Simulation summary

Hf₀.₅Zr₀.₅O₂ (polar orthorhombic, Pca2_1) co-doped with Al on 6.25% and Ga on 6.25% of cation sites, with charge-compensating vacancies on 3.12% of the O sublattice, unstressed, disorder represented by a single Hf₁₄Zr₁₄Al₂Ga₂O₆₂ quasirandom cell
functional: HSE06
remark: not checked against measurements; the polar phase is strongly distorted
lattice parameter a: 5.263 angstrom
b-axis lattice parameter: 5.014 angstrom
lattice constant c: 5.061 angstrom

w-GaN:Sc with Sc at 50% of cation sites, (0001) thin film under -2% biaxial strain, one quasirandom Ga₂₄Sc₂₄N₄₈ supercell
functional: r²SCAN
remark: not checked against measurements
lattice parameter a: 3.316 angstrom
lattice constant c: 5.285 angstrom

perovskite-structured BaZrO₃, C2/m phase, (001) film, biaxial strain of 0%, a ≤ b in pseudocubic notation
functional: LDA
remark: not checked against measurements; its symmetry isn't settled
lattice parameter a: 4.146 angstrom
unit cell parameter b: 4.146 angstrom
lattice parameter c: 4.156 angstrom
volume per f.u.: 71.44 Å³
average M–X–M angle between connected octahedra: 171.0 deg
largest deviation of α, β or γ from 90°: 0.1 deg

wurtzite ZnO with Li on 8.33% of the cation sites and Ga on 8.33% of the cation sites, stress-free, one quasi-random Zn40Li4Ga4O48 cell
functional: LDA
remark: not checked against measurements
lattice parameter a: 3.180 angstrom
lattice constant c: 5.116 angstrom

perovskite SrTiO₃/SrSnO₃ (111) superlattice, 2 and 2 cation planes in turn, stress-free, space group Pc, pseudocubic axes a ≤ b ≤ c
functional: LDA
remark: not checked against measurements
lattice parameter a: 3.921 angstrom
unit cell parameter b: 3.934 angstrom
lattice parameter c: 3.934 angstrom
volume per f.u.: 60.70 Å³
average M–X–M angle between connected octahedra: 162.1 deg
largest deviation of α, β or γ from 90°: 0.3 deg

Ca+Si co-substituted rocksalt GaN (cation-site fractions: 4.17% Ca, 4.17% Si), unstressed, disorder represented by a single Ga₄₄Ca₂Si₂N₄₈ quasirandom cell
functional: GGA-PBEsol
remark: not checked against measurements
lattice parameter a: 4.239 angstrom

β′-AgZn
functional: r²SCAN
lattice parameter a: 3.141 angstrom
experiment: a = 3.156 Å (diffraction)

Gd-substituted polar orthorhombic HfO₂ with Gd on 6.25% of cation sites and 1.56% of the O sites vacant to compensate it, (111) thin film under -1% biaxial strain, one quasirandom Hf₃₀Gd₂O₆₃ supercell
functional: LDA
remark: not checked against measurements
lattice parameter a: 5.172 angstrom
b-axis lattice parameter: 4.979 angstrom
lattice constant c: 5.022 angstrom

HfO₂ (Pca2₁) doped with Ce at 25% of the cation sublattice, unstressed, disorder represented by a single Hf₂₄Ce₈O₆₄ quasirandom cell
functional: HSE06
remark: not checked against measurements
lattice parameter a: 5.318 angstrom
b-axis lattice parameter: 5.142 angstrom
lattice constant c: 5.167 angstrom

layered hexagonal (held flat) GaN with Lu on 16.7% of the cation sites, clamped to the wurtzite phase's (0001) plane at +1% biaxial strain, one quasi-random Ga40Lu8N48 cell
functional: GGA-PBEsol
remark: not checked against measurements
lattice parameter a: 3.301 angstrom
lattice constant c: 4.939 angstrom

tetragonal Al₄Ca (space group No. 139)
functional: RPBE
lattice parameter a: 4.3897 angstrom
lattice parameter c: 11.3197 angstrom
experiment: a = 4.36 Å (BaAl4 type)

perovskite-structured RbTaO₃, stress-free, space group Pm-3m, pseudocubic axes a ≤ b ≤ c
functional: LDA
remark: this method missed its lab check
lattice parameter a: 3.996 angstrom
unit cell parameter b: 3.996 angstrom
lattice parameter c: 3.996 angstrom
volume per f.u.: 63.80 Å³

HfO₂ (Pca2₁) doped with Ti at 12.5% of the cation sublattice, (001) thin film under -2% biaxial strain, one quasirandom Hf₂₈Ti₄O₆₄ supercell
functional: LDA
remark: not checked against measurements
lattice parameter a: 5.053 angstrom
b-axis lattice parameter: 4.838 angstrom
lattice constant c: 5.037 angstrom

TiO₂ (anatase, 8 f.u. cell, 3 Si in place of Ti), one SQS supercell relaxed to zero stress, P2 symmetry, parent anatase axes, a ≤ b
functional: r2SCAN+rVV10
remark: not checked against measurements
lattice parameter a: 3.668 angstrom
unit cell parameter b: 3.668 angstrom
lattice parameter c: 9.101 angstrom
volume per f.u.: 30.62 Å³
largest deviation of α, β or γ from 90°: 0.2 deg

zinc blende GaN with Zn on 33.3% of the cation sites and Ta on 16.7% of the cation sites, stress-free, one quasi-random Ga24Zn16Ta8N48 cell
functional: r²SCAN
remark: not checked against measurements
lattice parameter a: 4.591 angstrom

zinc blende AlN co-doped with 25% Ca and 25% Hf on the cation sites, unstressed, disorder represented by a single Al₂₄Ca₁₂Hf₁₂N₄₈ quasirandom cell
functional: r2SCAN+rVV10
remark: not checked against measurements
lattice parameter a: 4.716 angstrom